crystal	space group	method	result	lab value
Al2Ag4Y	I4/mmm	r²SCAN	real relative permittivity (n² − k²) at 633 nm -1.3; dielectric loss factor ε″ at 633 nm wavelength 17	-
Sn2Se2S	Cmc21	r2SCAN+rVV10	DOS at EF with SOC 0.46 per eV per atom	-
SrH4S3	Pmc2_1	r2SCAN+rVV10	nearest-neighbour bond length d(H–S) 1.34 angstrom; nearest-neighbour bond length d(Sr–S) 3.04 angstrom	-
WNb2Sc3C6	C2/m	r²SCAN	DOS(EF) 0.20 per eV per atom	-
L12 YPt3	Pm-3m	r²SCAN	absorption cross section per particle volume (C_abs/V) for a small sphere immersed in water, 400 to 700 nm 8.3 μm²/μm³; absorption cross section per particle volume (C_abs/V) for a small sphere immersed in water, 700 to 1350 nm 5.5 μm²/μm³	-
GaAgP2S6	Pbca	r2SCAN+rVV10 shifted to the HSE06 gap	threshold energy for direct absorption of 1 per micrometer 3.60 eV; calculated blueshift of the absorption onset from the bandgap 0.27 eV; threshold energy for direct absorption of 10 per micrometer 3.91 eV; direct-transition absorption coefficient α(589 nm) 0.00 per μm; ideal solar cell efficiency for a 0.5 μm thick absorber with direct absorption only 0.9 %	-
Mn4Ta5P4	I4/m	r²SCAN	net magnetization 0.00 Bohr magnetons per atom	-
Mg5Au6In	Immm	r²SCAN	calculated E_gap 0.00 eV	-
La2H4Se	R-3m	r²SCAN	nearest-neighbour bond length d(La–H) 2.35 angstrom; nearest-neighbour bond length d(H–Se) 3.10 angstrom	-
PtCo2CaSi2	Imma	r²SCAN	unscreened intraband plasma energy 2.70 eV; unscreened plasma energy (minimum over polarisation directions) 2.09 eV; lowest plasmon frequency 18.56 eV; −ε1/ε2 at 633 nm 0.04; solar absorptance αs (opaque) 47 %; VLT (10 nm film) 28 %	-
Zr2Mo2C3	C2/m	r²SCAN	interband ε2 at 0.5 eV 56; interband ε2 at 0.75 eV 32; interband ε2 at 1 eV 24; interband ε2 at 1.25 eV 21; interband ε2 at 1.5 eV 19; interband ε2 at 2 eV 21	-
Nb2SiTe4	P-1	r2SCAN+rVV10	band gap pressure coefficient -18.9 meV/GPa; calculated dE_g/d ln V 0.57 eV; calculated dE_g^dir/d ln V 0.45 eV; K 30.1 GPa	-
RhSnTe	P21/c	r2SCAN shifted to the HSE06 gap	n∞ 4.77; high-frequency dielectric constant ε∞ 22.7; refractive index at 589 nm 4.71; Δn (long-wavelength limit) 0.564; birefringence Δn at 589 nm 0.488; threshold energy for direct absorption of 1 per micrometer 0.84 eV	-
LiTaO3	P-1	HSE06	calculated smallest direct band-gap energy Eg,dir 5.98 eV; calculated electronic band gap Eg with SOC included 5.90 eV; calculated spin-orbit-corrected direct band-gap energy 5.96 eV	LiTaO3 (R3c): smallest direct gap = 4.9 eV (298 K), band gap = 4.8 eV (powder, UV-vis diffuse reflectance)
AgMnPdO4	Imma	HSE06	calculated smallest direct band-gap energy Eg,dir 1.90 eV	-
Pt2PdAs	Cmcm	r²SCAN	bulk resistivity times mean free path along the axis where the product is largest 17.9 ×10⁻¹⁶ Ω m²	-